DFT results

At the r²SCAN level, luzonite-type In3GaAs4 (P-43m) shows an atomic volume of 27 Å³/atom. At the r²SCAN level, K3ErF6 (P21/c) shows an atomic volume of 18 Å³/atom. At the r²SCAN level, Mn5Co2 (R-3m) shows an atomic volume of 13 Å³/atom. At the r²SCAN+rVV10 level, BaO3 (Aea2) shows an atomic volume of 16 Å³/atom. According to r²SCAN+rVV10, SiSe (Pmna) has an atomic volume of 27 Å³/atom. At the r²SCAN level, Na3Mo2N5 (I41) shows an atomic volume of 16 Å³/atom. At the r²SCAN level, Mn2Al (I4/mmm) shows an atomic volume of 14 Å³/atom. At the r²SCAN level, Cu3SiTe4 (I-42m) shows an atomic volume of 26 Å³/atom. According to r²SCAN, Ba7In3O2 (I4/mmm) has an atomic volume of 36 Å³/atom. At the r²SCAN level, Ba3Ga3NbSi2O14 (P321) shows an atomic volume of 14 Å³/atom. At the r²SCAN+rVV10 level, CaAs2P (C2/m) shows an atomic volume of 22 Å³/atom. According to r²SCANh, Bi23Ge2AsO40 (P1) has an atomic volume of 16 Å³/atom. At the r²SCAN level, LuScSiO5 (C2/c) shows an atomic volume of 12 Å³/atom. According to r²SCAN, Fe4CoGa2 (R-3m) has an atomic volume of 12 Å³/atom. According to r²SCAN, NbPd15B8 (Cm) has an atomic volume of 13 Å³/atom. According to r²SCAN+rVV10, Cu2ScTe3 (C2/m) has an atomic volume of 25 Å³/atom. At the r²SCANh level, Cu3Nb2O8 (P-1) shows an atomic volume of 11 Å³/atom. At the r²SCAN+U level, Bi2Mn13Al4Si2O28 (C2/m) shows an atomic volume of 12 Å³/atom. At the r²SCAN+rVV10 level, Bi3Se2Br (I4/mmm) (no spin) shows an atomic volume of 31 Å³/atom. At the r²SCAN level, NaPtCu (Imma) shows an atomic volume of 16 Å³/atom. According to r²SCAN, SnNbO4 (Cm) has an atomic volume of 13 Å³/atom. According to r²SCAN, O3-NaScO2 (R-3m) has an atomic volume of 12 Å³/atom. When it is measured, the volume is 11.77 Å³/atom (diffraction). According to r²SCAN0, Sr26LuO27 (Fm-3m) has an atomic volume of 17 Å³/atom. At the r²SCAN+rVV10 level, BiMg2O2(AsO4) (Cmcm) shows an atomic volume of 13 Å³/atom.